Calculated properties

Experiment gives La2TiCoO6 (P21/c) an ordered moment of 2.88 μB (for Co, 1.5 K, neutron powder diffraction).
Task: estimate the WC result for lanthanum titanium cobalt oxide (La₂TiCoO₆) [#225].
Answer: average DOS within approximately ±0.2 eV of the Fermi level 0.237 states/eV per atom, spin polarization ratio near the Fermi energy 98.21 % and largest single-site spin moment (m_max) 0.922 Bohr magnetons

Q: What does DFT-PBEsol give for Ga5AlN5P [P3m1] (+1.5% shear strain between [1-100] and [11-20])?
A: The average nearest-neighbor distance ⟨dNN⟩ is 1.969 Å, the distance from aluminum to the closest atom in its first coordination shell is 1.897 Å and the longest Al bond length in the first coordination shell is 1.964 Å.

Q: What does PET-MAD-S 1.6+D3(BJ) (machine-learned potential) give for CuBiSeCl₂ [#63]?
A: The average volume per atom is 22 Å3/atom.

Task: estimate the DFT-r2SCAN result for ordered In₀.₂Ga₀.₈Sb [#44] (remark: doubtful: it includes the strain energy of another functional's geometry).
Answer: ΔHf -0.2 eV/atom

Q: What does DFT-PBE give for ordered Mo₀.₇₅W₀.₂₅S₂ [#44]?
A: The hole effective mass (harmonic mean over directions) is 0.674 mₑ.

Task: estimate the DFT-PBE result for TaSiGe₂ [#160].
Answer: average DOS within approximately ±0.2 eV of the Fermi level 0.654 states/eV per atom and average Fermi velocity 2.911 10⁵ m/s

Task: estimate the AM05 result for auricupride (AuCu₃) (+2% uniaxial strain along [001]).
Answer: average DOS within approximately ±0.2 eV of the Fermi level 0.290 states/eV per atom, average Fermi velocity 8.685 10⁵ m/s, E(ε) − E(0) 0.998 meV per atom and σ (uniaxial, tension positive) 1.777 GPa

Task: estimate the DFT-PBE result for ordered YAlGe₀.₇₅Si₀.₂₅ [#38].
Answer: average DOS within approximately ±0.4 eV of the Fermi level 0.303 states/eV per atom